- β-PtO2 (Pnnm): r²SCAN density 11.64 g/cm³, average nearest-neighbour interatomic distance 2.010 angstrom, lattice constant a 4.512 angstrom, unit-cell parameter b 4.546 angstrom, lattice parameter c 3.157 angstrom, minimum distance from Pt to any other atom 2.010 angstrom [experiment: a = 4.484, b = 4.539, c = 3.136 Å (experimental value quoted from Range et al. 1987, on the paper's own axes); PtO2 (P-3m1): density 10.2 g/cm³]
- germanium selenide, ultrathin sheet: PBEsol CBM depth below vacuum 3.44 eV
- MoWSe₄, ultrathin sheet: PBE VBM depth below vacuum 5.22 eV
- rhombohedral BiScO₃ (R32): MACE-MPA-0 (machine-learned potential) mean atomic volume 14.4 Å3/atom [experiment: BiScO3 (C2): volume 13.73 Å³/atom (diffraction)]
- rhombohedral Al₂NP (R3̄m), -0.75% strain applied along the [11̄00] axis: PBEsol electronic DOS in a window of about ±0.2 eV centered on the Fermi energy 0.208 states/eV per atom, Fermi-surface average of vF 8.242 10⁵ m/s, E(ε) − E(0) 0.089 meV per atom, applied uniaxial stress (σ > 0 for tension) -0.517 GPa
- trigonal Al₂Nb₃Hf₃C₄ (P3̄m1), -0.75% strain applied along the [0001] axis: revPBE electronic DOS in a window of about ±0.4 eV centered on the Fermi energy 0.318 states/eV per atom
- trigonal Hg₃CdS₃Te (P3m1): PBEsol mean atomic volume 27.5 Å3/atom
- rhombohedral SnPbSTe (R3m), (112̄0) biaxial strain, ε = -1.2%: PBE (remark: doubtful) largest S–ligand distance in the first coordination shell 3.054 angstrom